DFT results

crystal & space group & case & functional & remark & result & expt. \\
\hline
AgCuS & #63 & (100) facet, 5.8 Å slab & LDA & - & ionisation energy 5.70 eV & - \\
LiMg$_2$ & #164 & - & PBEsol & - & lattice parameter a 3.158 Å; cell length c 15.06 Å & - \\
MoNiSi & F-43m & - & PBE & - & net magnetic moment μ 0.53 μ_B/atom & - \\
ordered GaSe$_{0.5}$S$_{0.5}$ & - & neutral gallium vacancy (next to 1 Ga, 1 S and 2 Se) in a sheet, 36-atom host supercell & PBE & - & geometric thickness (center to center of the outermost atoms) 5.113 Å; average outward movement of the atoms coordinating the defect site -0.499 Å; maximum host-atom displacement 0.920 Å & - \\
AlGa2PAs2 & Imm2 & (100) surface, 6.0 Å film & PBE & - & mean nearest-neighbour distance 2.406 Å; film thickness t from the outermost nuclear positions 4.539 Å; smallest interatomic separation 2.351 Å & - \\
ordered KCl$_{0.6}$Br$_{0.4}$ & #12 & neutral bromine vacancy, 30-atom supercell, referenced to the pure elements & PET-OMat-S (machine-learned potential) & - & formation enthalpy 4.03 eV & - \\
Ga$_4$PbSi & #160 & arsenic replacing lead, substitution level 1/4 & PBEsol & - & DOS near E$_F$ (about ±0.4 eV) 0.382 states/eV per atom & - \\
C54-TiSi$_2$ & - & (010) facet, 6.1 Å slab & LDA & - & γ$_{surf}$ 2.23 J m-2 & - \\
GaAl$_2$As$_2$P & #156 & (11$\bar{2}$0) facet, 5.9 Å slab & PBEsol+D3(BJ) & - & E$_{vac}$ − E$_{CBM}$ 5.01 eV & - \\
Cs$_2$ZrI$_6$ & #225 & - & PBE & doubtful: it includes the strain energy of another functional's geometry & formation energy from the elements -1.47 eV/atom & - \\
Cs$_2$SnBrCl$_5$ & #107 & - & PBEsol & - & mean high-frequency relative permittivity 3.073; n$_{avg}$ (long-wavelength limit, mean over directions) 1.753 & - \\
RbCd$_4$As$_3$ & #12 & - & SevenNet-l3i5 (machine-learned potential) & - & volume 28.4 Å^3/atom & RbCd4As3 (R-3m): volume 26.70 Å³/atom (200 K, diffraction) \\
IrPdSi$_2$ & #25 & - & optB88-vdW & - & DOS near E$_F$ (about ±0.4 eV) 0.300 states/eV per atom & - \\
BiSbSeTe$_2$ & - & arsenic replacing selenium in a sheet, substitution level 1/4 & PBE & doubtful: the moment doesn't fit the electron count, so bands are partly filled on this k-mesh & calculated widest band gap in the vicinity of the Fermi level 0.440 eV; calculated E$_{gap}$ (HOMO-LUMO) 0.000 eV & - \\
ordered Ge$_{0.125}$Si$_{0.875}$ & #215 & neutral interstitial copper, in the silicon-rich limit, using a cell of 32 atoms & PBEsol & - & formation enthalpy 1.38 eV & - \\
CdHgS2 & Pmn21 & (100) surface, 6.2 Å film & PBEsol & - & γ$_{surf}$ 0.33 J m-2 & - \\
PtCuSn$_2$ & #164 & - & LDA & - & volume 18.8 Å^3/atom & - \\
In$_3$Ga$_2$P$_3$As$_2$ & #160 & (11$\bar{2}$0) facet, 4.1 Å slab & PBEsol & - & γ$_{surf}$ 0.52 J m-2 & - \\
LiGaAsI & #160 & - & PBE & doubtful & directionally averaged hole effective mass (harmonic mean) 0.160 mₑ & - \\
AlInCO & P3m1 & (11-20) surface, 8.7 Å film & PW91 & - & ionisation energy 4.85 eV & - \\
Nb$_2$TiC$_3$ & #12 & chlorine replacing carbon (site 1 of 2), substitution level 1/15 & PBE & - & DOS near E$_F$ (about ±0.4 eV) 0.333 states/eV per atom & - \\
PbSiCS & #160 & - & PBEsol+D3 & - & volume 21.6 Å^3/atom & - \\
monoclinic NiWO$_4$ & - & (001) facet, 9.8 Å slab & HSEsol & not the ground state & largest single-site spin moment (m$_{max}$) 1.676 Bohr magnetons & - \\
Ga4AlAs5 & I-4 & neutral As vacancy (next to 4 Ga), 40-atom cell & PBEsol & - & average outward movement of the atoms coordinating the defect site -0.283 Å; maximum host-atom displacement 0.286 Å & - \\
ordered GaTe$_{0.5}$S$_{0.5}$ & #160 & nanosheet, 2-layer slab & SCAN & - & calculated band gap 0.69 eV & - \\
Ga$_2$OSTe & #44 & arsenic replacing tellurium (site 2 of 2), substitution level 1/6 & PBEsol & - & lattice parameter a 6.722 Å; unit-cell edge length b 6.919 Å; cell length c 9.212 Å; mean dopant-site bond length (CN = 2) 2.437 Å; per-atom volume change ΔV/V$_0$ -1.018 % & - \\
ordered Mg$_{0.5}$Cd$_{0.5}$F$_2$ & #123 & - & revPBE & - & calculated widest band gap in the vicinity of the Fermi level 4.182 eV; calculated E$_{gap}$ (HOMO-LUMO) 4.182 eV & - \\
famatinite Cu3SbS4 & I-42m & Zn substituting for Cu (site 2 of 2), 8.33% Zn & r²SCAN & - & lattice parameter a 5.404 Å; cell length c 10.75 Å; mean dopant-site bond length (CN = 4) 2.349 Å; per-atom volume change ΔV/V$_0$ 1.327 % & - \\
mohite (Cu$_2$SnS$_3$) & - & (010) facet, 17.2 Å slab & PBEsol & - & γ$_{surf}$ 0.50 J m-2 & - \\
L10 AgSbTe$_2$ & - & - & LAK & - & DOS near E$_F$ (about ±0.4 eV) 0.400 states/eV per atom & - \\
ordered AlAs$_{0.5}$Sb$_{0.5}$ & #160 & (11$\bar{2}$0) facet, 8.5 Å slab & PBE+D3 & doubtful: it includes the strain energy of another functional's geometry & γ$_{surf}$ 0.74 J m-2 & - \\
Cd$_4$HgSTe$_4$ & #44 & - & PET-MAD-S 1.6 (machine-learned potential) & - & formation energy from the elements -0.52 eV/atom & - \\